First-principles data

ordered Mg0.5Hg0.5O (R-3m, no. 166) (at 16 GPa) was studied in DD-r2SCANH, where its calculated Eg (direct) equals 3.882 eV.
ordered Mg0.75Cd0.25S (P-4m2, no. 115) was studied in HSE, where its calculated Eg (direct) equals 3.648 eV.
As measured, Mg0.5Zn0.5O (alloy, P63mc) has a band gap of 4.5 eV (film). ordered Mg0.5Zn0.5O (P4/mmm, no. 123) was studied in DD-r2SCANH, where its calculated Eg (direct) equals 5.766 eV.
In experiments on BaHfN2 (P4/nmm), the smallest direct gap is 2.18 eV (298 K, diffuse reflectance). Within HSE, BaHfN2 (P4/nmm, no. 129) is found to have a calculated Eg (direct) of 2.360 eV.
ordered Mg0.8Cd0.2O (I4/m, no. 87) was studied in HSE, where its calculated Eg (direct) equals 4.874 eV.
Within DD-RSH-CAM, Cs2CdZnF6 (Fm-3m) is found to have a calculated Eg (direct) of 9.388 eV.
Within GGA-PBEsol, B3N2As (I-4m2) (at 5 GPa) is found to have a calculated Eg (direct) of 0.783 eV.
ordered Si0.1Ge0.9 (I-4m2, no. 119) (uniaxial [110] strain of -0.8%) was studied in r2SCAN0, where its calculated Eg (direct) equals 1.702 eV, its ΔE vs. the undeformed cell equals 0.506 meV atom⁻¹ and its uniaxial stress σ (positive in tension) equals -0.931 GPa.
SO2 (P21, no. 4) was studied in r2SCAN+D3(BJ), where its calculated Eg (direct) equals 3.283 eV.
Cs2MgI2Cl2 (I4/mmm, no. 139) was studied in HSE, where its calculated Eg (direct) equals 4.498 eV.
MgZn3S2Se2 (R3m, no. 160) (uniaxial [0001] strain of +0.5%) was studied in HSE, where its calculated Eg (direct) equals 2.615 eV.
Within HSE06+D3(BJ), InSbS3 (C2/m, no. 12) is found to have a calculated Eg (direct) of 1.909 eV.
Within GGA-PBEsol, PNO (Cc, no. 9) is found to have a calculated Eg (direct) of 5.508 eV.
Within r²SCAN, In2AlP2Sb (P3m1, no. 156) is found to have a calculated Eg (direct) of 0.606 eV.
RbLiH2I4 (I222, no. 23) was studied in HISS, where its calculated Eg (direct) equals 5.037 eV and its hole effective mass (harmonic mean over directions) equals 0.782 m0.
Within HSE, SrGaTlS4 (P4/nbm) is found to have a calculated Eg (direct) of 2.941 eV, a hole effective mass (harmonic mean over directions) of 1.069 m0, an isotropic shear modulus μ (Hill approximation) of 17.97 GPa, a Hill-averaged Young's modulus of 45.53 GPa, an elastic constant C11 of 49.00 GPa and an elastic constant C12 of 21.25 GPa.
Within HSEsol, Cs2TeBr4I2 (C2/m, no. 12) is found to have a calculated Eg (direct) of 2.510 eV.
Within HSE, Li4ZnN2 (R-3m, no. 166) is found to have a calculated Eg (direct) of 3.122 eV and a hole effective mass (harmonic mean over directions) of 1.108 m0.
ordered In0.25Ga0.75P (P3m1, no. 156) was studied in AK13, where its calculated Eg (direct) equals 1.795 eV.
Within TASK, RbNa2CuO2 (I4/mmm, no. 139) (at the lattice parameters of CsNa2CuO2) is found to have a calculated Eg (direct) of 3.332 eV.
stannite Ag2CdSnS4 was studied in HSE, where its calculated Eg (direct) equals 1.399 eV.
CsRbLu2O4 (P-6m2, no. 187) was studied in HISS, where its calculated Eg (direct) equals 5.319 eV.
Cs2AuI (P4/mmm, no. 123) was studied in HSE, where its calculated Eg (direct) equals 3.274 eV.
BSi2As (I-42d) (-0.75% biaxial strain in the (001) plane) was studied in HSE, where its calculated Eg (direct) equals 0.620 eV, its ΔE vs. the undeformed cell equals 1.376 meV atom⁻¹ and its mean in-plane stress σ∥ (positive = tensile) equals -1.838 GPa.